Compound	Symmetry	Functional	Remark	Average volume per atom [Å³/atom]	measured
SnZrO₄	Cmmm	DFT-LDA	-	12.3	-
Hg₃AuSO	Pmm2	DFT-LDA	doubtful: it relaxed to a cell whose proportions differ from the given one's by over 8%	18.8	-
Ga₅InAs₆	P3m1	PET-MAD-S 1.6+D3(BJ) (machine-learned potential)	-	23.4	-
HoN	Fm-3m	GGA-PBEsol	not the ground state	13.9	volume = 14.47 Å³/atom (diffraction)
CoRu₃	C2/m	MACE-MPA-0 (machine-learned potential)	-	13.1	-
ordered Sn₀.₈Ge₀.₂Se₀.₂Te₀.₈	R3m	GGA-PBE	-	31.1	-
4H-Ag	-	EAM (force field)	-	17.1	volume = 18.04 Å³/atom (diffraction)
MgSiO₃	R32	MACE-MPA-0 (machine-learned potential)	-	8.9	MgSiO3 (Pbca): volume = 10.39 Å³/atom (diffraction)
Y2HfB6	R-3m	r²SCAN	-	11.3	-
rock salt TaC	-	PET-OMAD-S (machine-learned potential)	-	10.9	volume = 11.04 Å³/atom (diffraction)
BiInNi₂	Pmn2₁	GGA-PBE	-	17.9	-
Al2InGa3P6	Cm	GFN1-xTB (tight binding)	-	23.3	-
Al4P2S3	P-6m2	PBE+D3	-	18.6	-
SnGeSi₄O₁₂	C2	MACE-MPA-0+D3(BJ) (machine-learned potential)	-	13.6	-
ordered In₀.₂₅Al₀.₇₅As	Amm2	r²SCAN	-	24.2	-
ordered PbS₀.₅Se₀.₅	P4/mmm	PET-OMat-S (machine-learned potential)	-	28.6	-
ordered Si₀.₅Ge₀.₅O₂	C222₁	PET-OMat-S (machine-learned potential)	-	15.3	-
PbSb₂O₆	P-31m	GGA-PBEsol	-	14.6	volume = 14.54 Å³/atom (diffraction)
B2 WTa	-	GGA-PBE	-	17.1	-
Zn3Cd2S4Se	Cm	GGA-PBE	-	23.4	-
ordered Ge₀.₅Sn₀.₅S₀.₅Se₀.₅	R3m	PET-MAD-S 1.6 (machine-learned potential)	doubtful: it relaxed to a cell whose proportions differ from the given one's by over 8%	25.1	-
fcc Ir	-	r²SCAN	-	14.2	volume = 14.15 Å³/atom (diffraction)
Li	Fm-3m	DFT-LDA	-	18.7	volume = 21.35 Å³/atom (diffraction)
vacancy-ordered double perovskite WCs₂Cl₆	-	MACE-MPA-0 (machine-learned potential)	-	33.8	volume = 29.87 Å³/atom (293 K, diffraction)
MoMgPbSrO₆	I-4	GGA-PBEsol	-	12.3	-
NbTaCN	R3m	PET-OMAD-S (machine-learned potential)	-	10.8	-
A15 SnNb₃	Pm-3n	AM05	-	18.3	volume = 18.64 Å³/atom (diffraction)
antifluorite PtK₂Cl₆	-	DFT-LDA	-	23.0	volume = 25.78 Å³/atom (295 K, diffraction)
RuTiO₄	Cmmm	GGA-PBEsol	doubtful	10.4	-
Ge₅SiP₆	Cm	PBE+D3(BJ)	-	19.6	-
Ga2SSe	P-6m2	PET-OMAD-S+D3(BJ) (machine-learned potential)	-	21.5	-
Zr₆CN₅	C2/m	MACE-MPA-0 (machine-learned potential)	-	12.4	-